HSE06 fit to orders, Monte Carlo gives Mn2In2O7 (Fd-3m) (transition: Curie) a TC (HSE06, energy mapping) of 121 K. Experimentally, Mn2In2O7 (Fd-3m) has a Curie temperature of 121 K (roughly, from the spontaneous magnetisation). HSE06 fit to orders, Monte Carlo predicts that Fe7Ti5O18 (P1) (transition: Curie) has a TC (HSE06, energy mapping) of 112 K. HSE06 fit to orders, Monte Carlo gives MgCrF6 (R-3) (transition: Curie) a TC (HSE06, energy mapping) of 2 K. HSE06 fit to orders, Monte Carlo predicts that Cu11Mn13O32 (R3) (transition: Curie) has a TC (HSE06, energy mapping) of 100 K.